Simulation summary

Formula & Symmetry & Case & experiment & Functional & Remark & Result \\
\hline
Pd4PtAg4 & I4/mmm & [001] axis strained uniaxially by +1% & - & PBEsol & - & density of states within about 0.2 eV of the Fermi level 0.533 states/eV per atom; energy relative to the unstrained cell 0.379 meV/atom; uniaxial stress, positive in tension 0.819 GPa \\
VTa3CN3 & P3m1 & - & - & HSE06 & - & density of states within about 0.2 eV of the Fermi level 0.284 states/eV per atom \\
MoNb2Ru3 & P4/mmm & - & - & BEEF-vdW & - & density of states within about 0.2 eV of the Fermi level 1.308 states/eV per atom \\
Pt3Ag & P4/mmm & - & - & r2SCAN & - & density of states within about 0.2 eV of the Fermi level 1.338 states/eV per atom; mean Fermi velocity 3.161 10⁵ m/s; Drude plasma energy (mean over directions) 6.368 eV; Drude plasma energy (in the basal plane) 7.075 eV; Drude plasma energy (along c) 4.642 eV; resistivity times mean free path, ρλ (mean over directions) 6.432 10⁻¹⁶ Ω m² \\
Y2SbTe & R3m & - & - & optB88-vdW & - & density of states within about 0.2 eV of the Fermi level 0.637 states/eV per atom; mean Fermi velocity 3.330 10⁵ m/s \\
SrPtP & P63/mmc & - & - & TPSS & - & density of states within about 0.2 eV of the Fermi level 0.531 states/eV per atom \\
manganese disilicide & P6422 & - & - & WC & - & density of states within about 0.2 eV of the Fermi level 0.361 states/eV per atom; spin polarisation near the Fermi level 88.54 %; largest spin moment on one atom 1.016 μB \\
TaRuCo & P63/mmc & [0001] axis strained uniaxially by -3% & - & LDA & - & density of states within about 0.2 eV of the Fermi level 0.653 states/eV per atom; energy relative to the unstrained cell 16.37 meV/atom; uniaxial stress, positive in tension -13.63 GPa \\
WMo & Fd-3m & - & - & HSE03 & doubtful & density of states within about 0.2 eV of the Fermi level 0.458 states/eV per atom; mean Fermi velocity 4.882 10⁵ m/s \\
ZrPtAl & P63/mmc & - & - & r²SCAN+SOC & - & density of states within about 0.2 eV of the Fermi level 0.612 states/eV per atom \\
Cu2GeTe3 & Imm2 & +1% biaxial strain in the (010) plane & - & LDA & - & density of states within about 0.2 eV of the Fermi level 0.198 states/eV per atom \\
Lu3TlC & Pm-3m & - & - & LAK & - & density of states within about 0.2 eV of the Fermi level 0.086 states/eV per atom \\
LaIr5Al2 & I4/mmm & - & - & LDA & - & density of states within about 0.2 eV of the Fermi level 0.550 states/eV per atom \\
Mg2LaAs2 & P-3m1 & - & - & LDA & - & density of states within about 0.2 eV of the Fermi level 0.365 states/eV per atom \\
Ag2SnGeTe4 & Fmm2 & - & - & SCAN+rVV10 & - & density of states within about 0.2 eV of the Fermi level 0.088 states/eV per atom \\
SrPtAuZn & R3m & using the SrPtCuZn cell parameters & - & r²SCAN+SOC & - & density of states within about 0.2 eV of the Fermi level 0.283 states/eV per atom \\
CuAu-type NbIr & - & +1.6% biaxial strain parallel to (110) & - & r2SCAN & - & density of states within about 0.2 eV of the Fermi level 0.798 states/eV per atom; mean Fermi velocity 6.351 10⁵ m/s; energy relative to the unstrained cell 7.350 meV/atom; mean in-plane stress, positive in tension 4.262 GPa \\
ZrAgZn2 & Fm-3m & - & - & HSE06 & - & density of states within about 0.2 eV of the Fermi level 0.368 states/eV per atom; mean Fermi velocity 6.509 10⁵ m/s; shear modulus (Hill average) 44.71 GPa; Young's modulus (Hill average) 117.5 GPa; elastic constant C11 144.0 GPa; elastic constant C12 86.04 GPa \\
MoFe2ScN & P4/mmm & using the MoFe2GaN cell parameters & - & r²SCAN+rVV10 & - & density of states within about 0.2 eV of the Fermi level 0.506 states/eV per atom; spin polarisation near the Fermi level -73.64 %; largest spin moment on one atom 2.234 μB \\
ScCu2 & P6/mmm & - & - & OFR2 & - & density of states within about 0.2 eV of the Fermi level 0.671 states/eV per atom; mean Fermi velocity 4.516 10⁵ m/s \\
PdAuAgIn & P42/mmc & - & - & WC & - & density of states within about 0.2 eV of the Fermi level 0.361 states/eV per atom \\
ZrPd3Au2 & Cmmm & - & - & r2SCAN & - & density of states within about 0.2 eV of the Fermi level 0.331 states/eV per atom \\
molybdenum & Im-3m & +1% [110] uniaxial strain, lateral dimensions fixed & Mo (Im-3m): product of resistivity and mean free path = 7.7 10⁻¹⁶ Ω m² (film, 295 K, by Fuchs' model, Fuchs-Sondheimer fit of resistivity against thickness); unstrained Mo (Im-3m): plasma energy = 5.78 eV (from infrared Drude fit, optical) & PBEsol & - & density of states within about 0.2 eV of the Fermi level 0.622 states/eV per atom; mean Fermi velocity 7.967 10⁵ m/s; Drude plasma energy (mean over directions) 8.707 eV; resistivity times mean free path, ρλ (mean over directions) 5.998 10⁻¹⁶ Ω m²; energy relative to the unstrained cell 2.209 meV/atom; uniaxial stress, positive in tension 4.435 GPa \\
Ag4Zn2Ge & Cmmm & - & - & HSE06 & - & density of states within about 0.2 eV of the Fermi level 0.155 states/eV per atom \\